{"compound": "rock-salt magnesium selenide", "space_group": "Fm-3m, cubic", "system": "[111] axis strained uniaxially by -3%", "method": "PBEsol", "remark": "without LO-TO splitting", "highest phonon wavenumber at q = 0 (without LO–TO splitting) [1/cm]": 202}
{"compound": "ScAlN2", "space_group": "C2/m, monoclinic", "method": "GLLB-SC", "calculated band-gap energy [eV]": 3.2}
{"compound": "lead telluride (PbTe)", "space_group": "P6_3/mmc, hexagonal", "method": "MACE-MPA-0 (machine-learned potential)", "largest normal-mode wavenumber at the simulation cell's Brillouin-zone center [1/cm]": 99.83}
{"compound": "cesium dichloroiodide (CsICl2)", "space_group": "P6_3/mmc, hexagonal", "method": "r2SCANh+SOC", "mean atomic volume [A^3/atom]": 53, "expt.": "CsICl2 (R-3m): volume = 35.27 Å³/atom (diffraction)"}
{"compound": "Ti6Si2As", "space_group": "P-62m, hexagonal", "method": "AM05", "electronic density of states near the Fermi level (within about 0.2 eV) [states/eV per atom]": 0.423}
{"compound": "La4In3Ga", "space_group": "R-3m", "method": "PBEsol", "remark": "without LO-TO splitting", "highest phonon wavenumber at q = 0 (without LO–TO splitting) [1/cm]": 133}
{"compound": "Sc3S2", "space_group": "R-3m, rhombohedral", "method": "PBEsol", "elastic stiffness c33 [GPa]": 154.8, "elastic stiffness c44 [GPa]": 51.72, "Drude plasma energy ħω_p averaged over directions [eV]": 2.287, "intraband plasma energy for polarisation parallel to the basal plane [eV]": 2.118, "intraband plasma frequency ω_p (E ∥ c) [eV]": 2.592, "ρ_0λ averaged over transport directions [10⁻¹⁶ Ω m²]": 21.03}
{"compound": "PdAu7", "space_group": "Fm-3m", "method": "MACE-MPA-0 (machine-learned potential)", "formation energy [eV atom⁻¹]": 0.0}
{"compound": "AuPS2", "space_group": "Cm", "system": "+2.4% uniaxial strain along [001], other dimensions held", "method": "HSE06+D3", "calculated band-gap energy [eV]": 1.0}
{"compound": "Ra2SrHf2O7", "space_group": "I4/mmm, tetragonal", "system": "cell parameters taken from Ba2SrHf2O7", "method": "PET-MAD-S 1.6 (machine-learned potential)", "remark": "without LO-TO splitting", "highest phonon wavenumber at q = 0 (without LO–TO splitting) [1/cm]": 791}
{"compound": "Mo2Ru3Ni", "space_group": "P3m1", "system": "+0.75% shear strain between [11-20] and [1-100]", "method": "HSE06", "electronic density of states near the Fermi level (within about 0.2 eV) [states/eV per atom]": 0.774, "strain energy [meV/atom]": 0.210, "stress in shear [GPa]": 0.704}
{"compound": "BaPdLiGa", "space_group": "R3m, rhombohedral", "method": "PET-OMat-S (machine-learned potential)", "formation energy [eV atom⁻¹]": -0.5}
{"compound": "Cs2CdS2", "space_group": "Ibam, orthorhombic", "system": "-0.8% (010) biaxial strain", "method": "r2SCAN50", "calculated band-gap energy [eV]": 5.8}
{"compound": "SrTiSb", "space_group": "I4/mmm, tetragonal", "method": "MACE-MPA-0 (machine-learned potential)", "elastic stiffness c44 [GPa]": 29.51, "ν_VRH": 0.226, "polycrystalline longitudinal sound velocity [km s⁻¹]": 3.800, "shear sound speed (polycrystalline) [km s⁻¹]": 2.262, "Debye temperature from elastic constants [K]": 246.6}
{"compound": "K2NaOBr", "space_group": "P4/mmm, tetragonal", "method": "MACE-MPA-0 (machine-learned potential)", "B_0 [GPa]": 26}
{"compound": "Ba2Sn3PbO6", "space_group": "P1, triclinic", "method": "MACE-MPA-0 (machine-learned potential)", "shear sound speed (polycrystalline) [km s⁻¹]": 1.580, "Debye temperature from elastic constants [K]": 185.6}
{"compound": "Sr4NiPtCu2P4", "space_group": "Imm2, orthorhombic", "system": "-2% (001) biaxial strain", "method": "MACE-MPA-0 (machine-learned potential)", "mean atomic volume [A^3/atom]": 20}
{"compound": "SnHf3CGe3", "space_group": "P3m1, trigonal", "system": "cell parameters taken from SnPb3CGe3", "method": "HISS+SOC", "electronic density of states near the Fermi level (within about 0.2 eV) [states/eV per atom]": 0.123}
{"compound": "Ca2ZnSn", "space_group": "P4/mmm, tetragonal", "method": "HSE06", "electronic density of states near the Fermi level (within about 0.2 eV) [states/eV per atom]": 0.350, "average electron speed at the Fermi level [10⁵ m/s]": 7.667, "Voigt–Reuss–Hill shear modulus [GPa]": 23.21, "isotropic Young's modulus in the Voigt–Reuss–Hill (VRH) scheme [GPa]": 57.44, "elastic stiffness c11 [GPa]": 73.20, "elastic stiffness c12 [GPa]": 3.73}
{"compound": "H4PbNCl3", "space_group": "R3, rhombohedral", "method": "MS0", "CBM effective mass [m₀]": 0.54}
{"compound": "MgTiO3", "space_group": "Cmcm", "system": "on the lattice of MgGeO3", "method": "r2SCAN", "mean nearest-neighbour (NN) spacing [angstrom]": 1.948, "avg. NN distance at the Ti site (6 neighbors) [angstrom]": 1.935}
{"compound": "Ga4PAs2Sb", "space_group": "I-4", "system": "-1% uniaxial strain along [110]", "method": "TASK", "calculated band-gap energy [eV]": 1.3}
{"compound": "As2SnSe5", "space_group": "P1, triclinic", "method": "rVV10", "hole conductivity effective mass (directional harmonic mean) [m₀]": 0.944, "Voigt–Reuss–Hill shear modulus [GPa]": 7.15, "isotropic Young's modulus in the Voigt–Reuss–Hill (VRH) scheme [GPa]": 18.45, "ν_VRH": 0.291}
{"compound": "Ga5As3Se3", "space_group": "Pmm2, orthorhombic", "method": "PBEsol", "wavenumber of the lowest-lying optical phonon at the Brillouin zone centre (negative if imaginary) [1/cm]": 40.05, "average lattice thermal conductivity at 300 K [W/m·K]": 7.186, "lattice thermal conductivity (κ_xx + κ_yy + κ_zz)/3 at 300 K with one isotope per element [W/m·K]": 7.348}